First-principles data

SrCo2B2 in I4/mmm / r2SCAN / crystallographic density Dx: 5.53 g/cm3 / formation energy ΔEcp relative to the most competing phases: -29 meV per atom / cohesive energy per atom: 5.01 eV per atom / DOS at the Fermi level: 0.22 per eV per atom
RaHgSe2 in Pmc21 / HSE06 / computed band gap: 1.54 eV
LiAsTeS in P2_1/m / r2SCAN+D4 / crystallographic density Dx: 4.12 g/cm3 / formation energy ΔEcp relative to the most competing phases: 32 meV per atom
PbLu3B in Pm-3m / r2SCAN / formation enthalpy: -0.54 eV per atom
CuB2PS2 in I-4m2 / r2SCANh / mean atomic volume: 13.4 A^3/atom
V3CrCN3 in P-6m2, without spin polarization / PBE / rigidity modulus: 249 GPa / Young modulus: 596 GPa
ReAlMn2O6 in P2_1/c / r2SCAN / formation enthalpy: -2.13 eV per atom
Mn2NaN3 in Cmc2_1 / r2SCAN / net magnetic moment μ: 0.00 μB per atom
CsKSn2 in C2/c / HSE06 / computed band gap: 1.36 eV
RhFeBaKO6 in F-43m / r2SCAN+U / crystallographic density Dx: 5.74 g/cm3
MnNa2Cl4 in Pbam / r2SCAN+U+rVV10 / formation enthalpy: -1.90 eV per atom
Ni3AsO6 in P1 / r2SCAN+U / computed minimum vertical gap between the valence and conduction bands: 0.73 eV
TiPN3 in C2/c / r2SCAN / mean atomic volume: 9.8 A^3/atom
Bi2AuNa5 in Pmm2 / r2SCAN+rVV10 / computed minimum vertical gap between the valence and conduction bands: 0.54 eV
PtMnNa4S4 in Ibam / r2SCAN / net magnetic moment μ: 0.00 μB per atom
KPrI6 in P2/m / r2SCAN+rVV10 (remark: 4f moments left out) / net magnetic moment μ: 0.00 μB per atom
ordered HgTe0.5Se0.5 in R3m / r2SCAN+rVV10 / net magnetic moment μ: 0.00 μB per atom
Li3GeVO5 in C2/m, double counting: following, kelvin: 600 / PBEsol+DMFT at 600 K, paramagnetic / charge gap of the paramagnetic DMFT solution: 0.6 eV / max. long-lived local moment mz (DMFT, PM phase): 1.9 μ_B / largest single-axis instantaneous local moment from dynamical mean-field theory: 2.13 μ_B
SnCdEu in P-62m / r2SCAN+rVV10 / rigidity modulus: 31 GPa / Young modulus: 77 GPa
MnCrO4 (manganese chromate) in I4_1/a / r2SCANh / mean atomic volume: 9.2 A^3/atom; vs experiment: MnCrO4 (Cmcm): volume = 12.84 Å³/atom (298 K, diffraction)
Li2PS3 in P-31m / HSE06 / computed band gap: 3.61 eV; vs experiment: Li2PS3 (trigonal P321): band gap = 3.74 eV (powder, diffuse reflectance spectroscopy)
Mn4PN5 in C222 / r2SCAN / crystallographic density Dx: 4.90 g/cm3 / formation energy ΔEcp relative to the most competing phases: 41 meV per atom / cohesive energy per atom: 4.63 eV per atom / DOS at the Fermi level: 0.26 per eV per atom
V4Pb3Ba3O16 in R-3m / r2SCAN / formation enthalpy: -2.59 eV per atom
ErSF in Pnma / PBE / mean atomic volume: 19.4 A^3/atom; vs experiment: ErSF (P4/nmm): volume = 15.94 Å³/atom (diffraction)
PaB4 in P4/mbm / r2SCAN / crystallographic density Dx: 9.02 g/cm3 / cohesive energy per atom: 6.87 eV per atom / DOS at the Fermi level: 0.467 per eV per atom
Rb2RuTaO6 in Imma / r2SCAN+rVV10 / maximum local magnetic moment: 1.50 μ_B / saturation magnetic polarisation Js: 0.00 T / energetic preference for ferromagnetism over the lowest-lying alternative ordering: -13 meV per magnetic atom
SnGaPd4Ba2 in Pmm2 / PBEsol / net magnetic moment μ: 0.00 μB per atom
FeMn3 in P-3m1 / PBE / formation enthalpy: 0.07 eV per atom
Sr2RbBr4Cl in I4/mcm / r2SCAN+rVV10 / crystallographic density Dx: 4.12 g/cm3 / formation energy ΔEcp relative to the most competing phases: 30 meV per atom / cohesive energy per atom: 3.90 eV per atom
Lu2Hf4O11 in C2/m / r2SCAN / computed minimum vertical gap between the valence and conduction bands: 4.02 eV
beta-pyrochlore Os2CsO6 / r2SCAN / formation enthalpy: -1.36 eV per atom
HoOI in P4/nmm / HSE06 (remark: 4f levels left out) / computed band gap: 4.40 eV